DFT results

- La4 Pd3 Te1 (P6$_{3}$/mmc): r2SCAN+rVV10 G-modulus 24 GPa, elastic modulus 63 GPa
- Ga2 Ge1 Mg1 N4 (I-42m): r2SCAN density 5.27 g cm⁻³, ΔE vs. competing phases 24 meV per atom, cohesive energy 4.47 eV/atom
- Ga4 In2 O9 (P-3c1): r2SCAN G-modulus 84 GPa, elastic modulus 223 GPa
- Sr5 Tl3 (I4/mcm): r2SCAN G-modulus 11 GPa, elastic modulus 29 GPa
- Co2 Cu1 Ge2 (Pnma), (001) surface plane: r2SCAN surface energy per unit area 1.14 J m⁻²
- Ti3Si2 (P4/mbm): r2SCAN middle principal plasma frequency normalised by the highest 0.68, fraction of incident solar radiation absorbed by a flat surface 47 %, visible light transmittance of a film 10 nm thick 27 %, quasi-static Q$_{LSPR}$ (−ε$_{1}$/ε$_{2}$) at 633 nm 0.00, spectral reflectance at 633 nm 50 %, absolute reflectance anisotropy between polarizations at 633 nm 2 points
- zircon-type scandium(III) phosphate: r2SCAN+D4 G-modulus 91 GPa, elastic modulus 232 GPa
- CoNiSi (Pnma): r2SCAN density 7.58 g cm⁻³, ΔE vs. competing phases 6 meV per atom, cohesive energy 5.10 eV/atom, DOS at the Fermi level 0.53 per eV per atom
- Be1 Hg4 S5 (I-4), (210) surface plane: r2SCAN (remark: perhaps lowered by a distortion) surface energy per unit area 0.28 J m⁻²
- Ba2 Hf1 O4 (I4/mmm): HSE06 HSE06 lattice thermal conductivity in the a direction at 300 K from the phonon BTE 4.13 W/(m·K), BTE-calculated LTC along the b axis at 300 K using HSE06 4.13 W/(m·K), HSE06 κ$_{ph}$(300 K) along the crystallographic c axis from the Peierls–Boltzmann equation 3.05 W/(m·K), κ-weighted median phonon MFP (HSE06, BTE, 300 K) 17.2 nm, κ$_{L}$,avg (300 K, isotopically pure, BTE, HSE06) 3.77 W/(m·K), proportion of heat-carrying phonon scattering due to 4-phonon interactions at 300 K (Peierls-Boltzmann equation, HSE06 hybrid functional) 19.3 %
- Ta2Te3 (C2/m): optB86b-vdW calculated band-gap energy 0.00 eV
- O12 Ti6 V1 (R-3): r2SCAN highest magnetic moment on any atom 1.71 μB, magnetization 0.31 T, abs((N_↑ − N_↓)/(N_↑ + N_↓)) at E$_{F}$ 100 %, magnetic energy difference ΔE = E$_{other}$ − E$_{FM}$ (lowest-energy other order) 129 meV per magnetic atom
- L12 MnPt3 (Pm-3m): r2SCAN atomic volume 14.9 Å3/atom [measured: volume 14.83 Å³/atom (diffraction)]
- V3Si (P42/n): r2SCAN magnetization M 0.00 μB per atom
- lead zirconate titanate 50/50 (Pb$_{2}$ZrTiO$_{6}$) (Fm-3m), (100) surface plane: r2SCAN (remark: perhaps lowered by a distortion) surface energy per unit area 0.94 J m⁻²
- Ni1 Sn1 (P6/mmm): r2SCAN, with independent particles imaginary refractive index k of the film at 248 nm 2.62, film refractive index at 248 nm 1.92
- Bi1 Ge1 Te3 (R-3), temperature: 600, bands: hse06, carriers: electrons, doping: 19: phonons at Γ and the response to a field (r2SCAN+rVV10) DC dielectric constant specified in the AMSET settings 27.8, effective polar phonon energy 15 meV
- Cu3 Li2 (P-1): r2SCAN+rVV10 atomic volume 13.0 Å3/atom
- Hf1 Se5 (Cmcm): r2SCAN E$_{f}$ -0.75 eV/atom
- CaGeO3 perovskite (Pnma): r2SCAN+rVV10 bulk modulus B$_{0}$ 204 GPa [measured: bulk modulus 194.6 GPa (ultrasonic interferometry with synchrotron X-rays)]
- Cu2 S3 Si1 (P2$_{1}$/c): r2SCAN bulk modulus B$_{0}$ 56 GPa
- K2NaInSb2 (Cmce): r2SCAN E$_{f}$ -0.63 eV/atom
- SrRu2 (Fd-3m): r2SCAN highest magnetic moment on any atom 1.15 μB, magnetization 0.45 T, abs((N_↑ − N_↓)/(N_↑ + N_↓)) at E$_{F}$ 13 %, magnetic energy difference ΔE = E$_{other}$ − E$_{FM}$ (lowest-energy other order) 61 meV per magnetic atom
- chalcopyrite-type zinc tin diphosphide: Boltzmann equation in the hybrid HSE06 κ$_{C}$/(κ$_{P}$ + κ$_{C}$) at 300 K (phonon BTE, HSE06) 0.53 %, ratio of maximum to minimum directional lattice thermal conductivity at 300 K from the Boltzmann transport equation with HSE06 1.05, lowest principal lattice thermal conductivity (LTC) at 300 K from an HSE06 phonon BTE calculation 37.24 W/(m·K), HSE06-BTE average phonon linewidth normalized by frequency at 300 K 0.36 %, directionally averaged HSE06 κ$_{L}$ at 300 K 37.8 W/(m·K) [measured: thermal conductivity 4.2 W/(m K) (polycrystal, 300 K, flash thermal diffusivity)]